Simulation summary

Crystal & Space group & System & Theory & Remark & Result & expt. \\
\hline
Ga$_3$P$_2$As & F222 & - & GFN1-xTB (tight binding) & - & volume 23 Å^3/atom & - \\
W4S5Se3 & P3m1 & -2% biaxial strain in the (0001) plane & PBE+D3(BJ) & - & volume 18 Å^3/atom & - \\
Nb$_2$SnBaO$_6$ & P4/mmm & under biaxial strain of -3% in the (001) plane, other dimensions fixed & PBEsol & doubtful & ΔE vs. the undeformed cell 39.75 meV/atom & - \\
Ni$_8$PdPtFe$_2$ & P2/m & - & EAM (force field) & - & volume 11 Å^3/atom & - \\
Mg$_2$CaSb$_2$ & P$\bar{3}$m1 & - & PBEsol+D3(BJ)-ATM & - & elastic stiffness constant C$_{13}$ 26.16 GPa; elastic stiffness constant C$_{33}$ 74.66 GPa; elastic stiffness constant C$_{44}$ 34.11 GPa; Poisson's ratio ν$_H$ in the Hill approximation 0.236; longitudinal sound speed in the polycrystalline material 4.578 km s⁻¹; polycrystalline transverse sound velocity 2.692 km s⁻¹ & longitudinal speed of sound 4.33 km/s (polycrystal), transverse speed of sound 2.716 km/s (polycrystal) \\
MoNb$_3$S$_2$Se$_6$ & P3m1 & - & rSCAN & doubtful & density of states within about 0.4 eV of the Fermi energy 0.527 states/eV per atom & - \\
SnSi5 & P3m1 & - & LDA & - & enthalpy of formation 0.1 eV atom⁻¹ & - \\
SnZn3S4 & Pm & - & SevenNet-l3i5 (machine-learned potential) & doubtful: it includes the strain energy of another functional's geometry & enthalpy of formation -0.6 eV atom⁻¹ & - \\
ZnTe & P63mc & +1.5% uniaxial strain along [11-20] & PBEsol & - & lattice parameter a 4.277 Å; unit cell dimension c 27.91 Å; crystallographic density D$_x$ 5.741 g/cc; mean nearest-neighbour (NN) spacing 2.621 Å; smallest first-neighbour distance of tellurium 2.620 Å; maximum first-shell Te–neighbour separation r$_{max}$ 2.633 Å & unstrained ZnTe (F-43m): density 5.636 g/cm³ (300 K) \\
stannite copper manganese tin sulfide & - & biaxial ε$_∥$ = +0.75%, (001) plane & PBEsol & - & volume 20 Å^3/atom & - \\
W3MoSe8 & Pmm2 & +3% biaxial strain in the (010) plane, other dimensions held & PBE0@PBE & - & theoretical bandgap 1.9 eV & - \\
ordered In$_{0.5}$Ga$_{0.5}$ & Aem2 & - & PBE & - & density of states within about 0.2 eV of the Fermi energy 0.252 states/eV per atom & - \\
GaIn$_2$Se$_2$S$_2$ & P3m1 & under an applied pressure of 2 GPa & optB88-vdW & - & density of states within about 0.2 eV of the Fermi energy 0.442 states/eV per atom & - \\
CoMg$_2$ & P6$_2$22 & - & EAM (force field) & doubtful: it relaxed to a cell whose proportions differ from the given one's by over 8%; without LO-TO splitting & highest optical phonon frequency at Γ 323 1/cm & - \\
half-Heusler LiInSn & F-43m & - & PBE+D3(BJ) & - & enthalpy of formation -0.2 eV atom⁻¹ & - \\
MnAs$_2$O$_6$ & P$\bar{3}$1m & - & MS2 & doubtful: it includes the strain energy of another functional's geometry & enthalpy of formation -1.5 eV atom⁻¹ & - \\
titanium monosilicide (TiSi) & Cmmm & - & WC & - & density of states within about 0.2 eV of the Fermi energy 0.565 states/eV per atom & - \\
face-centered cubic molybdenum & - & - & PBEsol & - & density of states within about 0.2 eV of the Fermi energy 1.244 states/eV per atom; Fermi-surface average of v$_F$ 5.524 10⁵ m/s & - \\
PtMnS$_2$ & C2/m & - & LDA & - & total magnetic moment per atom 0.0 Bohr magnetons per atom & - \\
potassium scandium tetrafluoride (KScF$_4$) & I$\bar{4}$m2 & - & revPBE & - & enthalpy of formation -3.4 eV atom⁻¹ & - \\
tetragonal SiS2 & I-42d & - & PBEsol+D3 & - & volume 21 Å^3/atom & volume 21.34 Å³/atom (diffraction) \\
ordered CsBr$_{0.5}$Cl$_{0.5}$ & P4/mmm & - & PBEsol & - & enthalpy of formation -2.0 eV atom⁻¹ & - \\
CoNi4Cu5 & P-6m2 & -2.25% biaxial strain in the (0001) plane, other dimensions held & PET-MAD-S 1.6 (machine-learned potential) & - & ΔE vs. the undeformed cell 17.40 meV/atom; avg. in-plane stress (+ = tension) -12.21 GPa & - \\
Sr2AlNbO6 & P4/mmm & +0.8% biaxial strain in the (001) plane & PBE0@PBE & - & theoretical minimum direct energy gap 3.761 eV & - \\